{"compound": "TiS", "space_group": "P-6m2", "method": "DFT-PBEsol", "volume [Å³ per atom]": 14, "observed": "TiS (R-3m): volume 14.86 Å³/atom (diffraction)"}
{"compound": "PtS", "space_group": "P4_2/mmc", "system": "uniaxially strained by -1.5% along [001]", "method": "DFT (r2SCAN)", "volume [Å³ per atom]": 19, "observed": "unstrained PtS (P42/mmc): volume 18.36 Å³/atom (diffraction)"}
{"compound": "B1 SrSe", "system": "(001)-plane biaxial strain: -1.5%", "method": "PET-OMat-S (machine-learned potential)", "volume [Å³ per atom]": 31, "observed": "unstrained SrSe (Fm-3m): volume 30.23 Å³/atom (diffraction)"}
{"compound": "CsAu", "space_group": "Pm-3m", "system": "-1% biaxial strain in the (001) plane", "method": "PET-OMat-S (machine-learned potential)", "volume [Å³ per atom]": 41, "observed": "unstrained CsAu (Pm-3m): volume 38.60 Å³/atom (293 K, diffraction)"}
{"compound": "CuAu-type In0.5Ga0.5P", "method": "MS2", "volume [Å³ per atom]": 23}
{"compound": "BaSi", "space_group": "Cmcm", "method": "DFT (r2SCAN)", "volume [Å³ per atom]": 32, "observed": "volume 30.97 Å³/atom (diffraction)"}
{"compound": "B2 MgLa", "space_group": "Pm-3m", "system": "uniaxially strained by +1% along [001]", "method": "PET-OMat-S (machine-learned potential)", "volume [Å³ per atom]": 31, "observed": "unstrained MgLa (Pm-3m): volume 31.17 Å³/atom (diffraction)"}
{"compound": "CaC2-I", "space_group": "I4/mmm", "system": "+3% uniaxial strain along [110]", "method": "PW91", "volume [Å³ per atom]": 16, "observed": "unstrained CaC2 (P-1): volume 16.32 Å³/atom (diffraction)"}
{"compound": "AlBNP", "space_group": "P3m1", "method": "DFT-PBEsol", "volume [Å³ per atom]": 11}
{"compound": "ordered Mg0.5Zn0.5Se", "space_group": "P3m1", "system": "(0001)-plane biaxial strain: -1.5%", "method": "revTPSS", "volume [Å³ per atom]": 24}
{"compound": "fluorite-type BaCl2", "method": "DFT-PBEsol", "volume [Å³ per atom]": 31, "observed": "volume 32.95 Å³/atom (diffraction)"}
{"compound": "ordered In0.5Ga0.5N", "space_group": "P-4m2", "system": "uniaxially strained by +1.2% along [001]", "method": "SevenNet-0 (machine-learned potential)", "volume [Å³ per atom]": 14}
{"compound": "GaAl2As3", "space_group": "I-4m2", "method": "GFN1-xTB (tight binding)", "volume [Å³ per atom]": 22}
{"compound": "half-Heusler ScAuSn", "space_group": "F-43m", "method": "DFT (LDA)", "volume [Å³ per atom]": 22, "observed": "volume 22.04 Å³/atom (diffraction)"}
{"compound": "β-PdCu", "method": "DFT-PBE", "volume [Å³ per atom]": 14, "observed": "volume 13.34 Å³/atom (diffraction)"}
{"compound": "Ba2InVO6", "space_group": "Fm-3m", "method": "SevenNet-l3i5 (machine-learned potential)", "volume [Å³ per atom]": 14}
{"compound": "antifluorite Rb2Se", "space_group": "Fm-3m", "system": "(001)-plane biaxial strain: +2.4%", "method": "PET-MAD-S 1.6 (machine-learned potential)", "volume [Å³ per atom]": 45, "observed": "unstrained Rb2Se (Fm-3m): volume 42.97 Å³/atom (diffraction)"}
{"compound": "zinc-blende CdS", "space_group": "F-43m", "method": "DFT-PBEsol", "volume [Å³ per atom]": 25, "observed": "volume 24.81 Å³/atom (diffraction)"}
{"compound": "InCu2Sn", "space_group": "P-6m2", "method": "DFT (r2SCAN)", "volume [Å³ per atom]": 18}
{"compound": "ordered Sc0.75Al0.25N", "space_group": "Pm-3m", "method": "PET-OMAD-S (machine-learned potential)", "volume [Å³ per atom]": 11}
{"compound": "ordered Cd0.5Zn0.5S", "space_group": "P-4m2", "method": "PET-OMAD-S (machine-learned potential)", "volume [Å³ per atom]": 22}
{"compound": "Y2C", "space_group": "R-3m", "system": "(0001)-plane biaxial strain: -2%", "method": "DFT (r2SCAN)", "volume [Å³ per atom]": 22, "observed": "unstrained Y2C (R-3m): volume 22.71 Å³/atom (diffraction)"}
{"compound": "TaIrNiAl", "space_group": "P4mm", "method": "SevenNet-0 (machine-learned potential)", "remark": "doubtful: it relaxed to a cell whose proportions differ from the given one's by over 8%", "volume [Å³ per atom]": 14}
{"compound": "MgNiP", "space_group": "F-43m", "method": "DFT-PBEsol", "volume [Å³ per atom]": 14}
{"compound": "SrGaSiH", "space_group": "P3m1", "system": "(0001)-plane biaxial strain: +3.6%", "method": "PBE+D3(BJ)", "volume [Å³ per atom]": 19, "observed": "unstrained SrGaSiH (P3m1): volume 19.00 Å³/atom (diffraction)"}
{"compound": "AuCu3-type Pd3Lu", "method": "DFT (LDA)", "volume [Å³ per atom]": 16, "observed": "volume 16.35 Å³/atom (diffraction)"}
{"compound": "D022 VAl3", "method": "DFT (r2SCAN)", "volume [Å³ per atom]": 14}
{"compound": "GaN", "system": "(11-20)-plane biaxial strain: +0.8%", "method": "PBE+D3", "volume [Å³ per atom]": 12, "observed": "unstrained GaN (P63mc): volume 11.52 Å³/atom (diffraction)"}
{"compound": "C54 TiSi2", "system": "uniaxially strained by -0.75% along [010]", "method": "DFT (r2SCAN)", "volume [Å³ per atom]": 14, "observed": "unstrained TiSi2 (Fddd): volume 14.14 Å³/atom (diffraction)"}
{"compound": "Pd", "space_group": "Fm-3m", "method": "WC", "volume [Å³ per atom]": 15, "observed": "volume 14.75 Å³/atom (diffraction)"}
{"compound": "rock-salt BaS", "space_group": "Fm-3m", "system": "-0.75% biaxial strain in the (111) plane", "method": "DFT (r2SCAN)", "volume [Å³ per atom]": 33, "observed": "unstrained BaS (Fm-3m): volume 32.58 Å³/atom (diffraction)"}
{"compound": "TaMo", "space_group": "P4/nmm", "system": "4 + 4 superlattice", "method": "DFT-PBEsol", "volume [Å³ per atom]": 16}